First-principles data

With PBE, we obtain for a substitutional Te impurity at the Sb site (next to 3 Ga and 1 In) in Ga2InSb3 (P3m1) (1/12 substitution) (remark: doubtful) a ΔE_sub of -0.08 eV. With PBEsol, we obtain for NiRuSi2(001) surface (P2_1) (film 4.6 angstroms in thickness) a workfunction of 4.48 eV. With PBE, we obtain for a neutral vacancy on the Pt sublattice in PtSiS (P2_13) (24-atom supercell, elemental reference states) an E_f of 4.34 eV. With PBEsol, we obtain for Ru3NbTi2 (Cmmm) (remark: doubtful) an electronic density of states near the Fermi level (within about 0.4 eV) of 0.613 states/eV per atom. With PBEsol, we obtain for a neutral Mo interstitial in Mo (supercell of 32 atoms) an electronic density of states near the Fermi level (within about 0.4 eV) of 0.681 states/eV per atom. Calculations on a neutral vacancy on the Mo sublattice (site 1 of 2) in Mo2WNbS8 (Pmm2) (supercell of 24 atoms) with GFN1-xTB (tight binding) (remark: doubtful: the cell, or its vacuum, may be too small for this result) yield an electronic density of states near the Fermi level (within about 0.4 eV) of 0.263 states/eV per atom. Calculations on a neutral vacancy on the Hf sublattice in NbHfCN (P-6m2) (supercell of 32 atoms) with r2SCAN yield an electronic density of states near the Fermi level (within about 0.4 eV) of 0.240 states/eV per atom. With PBE, we obtain for a neutral vacancy on the Zr sublattice in cubic Laves phase Mo2Zr (24-atom cell, Zr-rich growth conditions) an E_f of 5.35 eV. Calculations on GaAlO3(11-20) surface (R3c) (film 9.8 angstroms in thickness) with PBEsol+D3(BJ) yield a VBM depth below vacuum of 7.08 eV. With LDA, we obtain for WIrO5 (Pm) a volume per atom of 12.7 Å^3/atom. Calculations on a substitutional Cl impurity at the Te site (next to 1 Hf and 2 Ti) in ordered Hf0.5Ti0.5SeTe (Pm) (1/8 substitution) with rev-vdW-DF2 yield an electronic density of states near the Fermi level (within about 0.4 eV) of 0.450 states/eV per atom. Calculations on Al4SiO8(001) surface (C2/m) (film 7.4 angstroms in thickness) with PBEsol yield an average nearest-neighbor distance ⟨dNN⟩ of 1.785 angstrom, a slab thickness d between the centres of the outermost atoms of 6.694 angstrom and a closest atom–atom distance of 1.735 angstrom. Calculations on TiZr2N3 (P-3m1) with PBEsol yield a unit-cell parameter a of 3.150 angstrom and a length of lattice vector c of 7.673 angstrom. With LDA, we obtain for hexagonal close-packed Ti(0001) surface (film 18.6 angstroms in thickness) a workfunction of 4.58 eV. When it is measured, the work function is 4.6 eV ((0001) face). With r2SCAN0, we obtain for ZnSc2GeO6 (R3) a computed largest spacing between adjacent energy levels near the Fermi level of 6.137 eV and a computed energy gap between occupied and unoccupied states of 6.137 eV. Calculations on a substitutional Al impurity at the Sn site in a sheet of ordered Sn0.5Ge0.5S (x_Al = 25%) with PBE (remark: doubtful) yield a VBM depth below vacuum of 4.55 eV. Calculations on the (110) surface of rock-salt CsCl (Fm-3m) (9.8 Å film) with HSE06 yield a computed band-gap energy of 5.42 eV. Experiment gives bulk CsCl (CsCl type, Pm-3m) a band gap of 8.3 eV (mostly low-temperature values). Calculations on ordered Sn0.5Si0.25Ge0.25O2 (Immm) with PBEsol+D3(BJ) yield a computed band-gap energy of 1.15 eV. Calculations on a neutral N vacancy in WTaN2 (P-6m2) (36-atom cell, from the pure elements) with MACE-MPA-0 (machine-learned potential) yield an E_f of 2.24 eV. With PBEsol, we obtain for a (110) thin film of WGeSi (around 9 angstroms thick, outermost germanium swapped out for platinum) a workfunction of 5.07 eV. With PBEsol, we obtain for a substitutional Cd impurity at the Cu site (site 1 of 2) in famatinite Cu3SbS4 (1/12 substitution) an electronic density of states near the Fermi level (within about 0.4 eV) of 0.339 states/eV per atom. With LDA, we obtain for BN (P-6m2) a volume per atom of 8.5 Å^3/atom. As measured, BN (F-43m) has a volume of 5.91 Å³/atom (diffraction). With HSE06@PBE, we obtain for neutral S on the Pt site in PtSnS4 (P3m1) (supercell of 24 atoms) (remark: doubtful: the step to a band edge, which was taken from another method's bands, may not hold here) a computed largest spacing between adjacent energy levels near the Fermi level of 0.695 eV and a computed energy gap between occupied and unoccupied states of 0.695 eV. With PBEsol, we obtain for ordered Ba0.5Sr0.5TiO3 (Fm-3m) a volume per atom of 12.2 Å^3/atom. With PBE, we obtain for hexagonal CdTe(11-20) surface (film 11.7 angstroms in thickness) an electron affinity (EA) of 3.96 eV. In experiments on CdTe (F-43m), the electron affinity is 4.4 eV (approximate value). With PBE+D3(BJ), we obtain for Sc substituting for V in MoVS4 (P-6m2) (1 in 4) an electronic density of states near the Fermi level (within about 0.4 eV) of 0.359 states/eV per atom, a net μ_spin per cell of 0.001 μB and a maximum atom-resolved spin moment of 0.000 μB. With PET-MAD-S 1.6 (machine-learned potential), we obtain for rock-salt SnTe (Fm-3m) a compression modulus of 38 GPa. When it is measured, the bulk modulus is 37.8 GPa (isotropic average of measured elastic constants). With PBEsol, we obtain for a neutral vacancy on the As sublattice in GaAs (32-atom cell, As-rich growth conditions) (remark: doubtful: it includes the strain energy of another functional's geometry) an E_f of 3.51 eV. With LDA, we obtain for a (010) thin film of SnPd (around 8 angstroms thick, outermost palladium swapped out for gold) a workfunction of 4.75 eV. With MACE-MPA-0 (machine-learned potential), we obtain for MgCaO4 (P2_1/c) an arithmetic mean of the Voigt and Reuss shear moduli of 41.01 GPa, a Hill Young's modulus EH of 109.6 GPa, a ν (Hill average) of 0.336, a longitudinal wave velocity of the polycrystalline aggregate of 7.347 km/s, a speed of sound (shear waves, polycrystal) of 3.652 km/s and a θD from elastic constants of 539.7 K. With PBE, we obtain for Si a volume per atom of 20.4 Å^3/atom. In the lab, it shows a volume of 20.02 Å³/atom (298 K, diffraction). Calculations on BiInNi2 (Pmn2_1) with r2SCAN yield an electronic density of states near the Fermi level (within about 0.2 eV) of 0.554 states/eV per atom.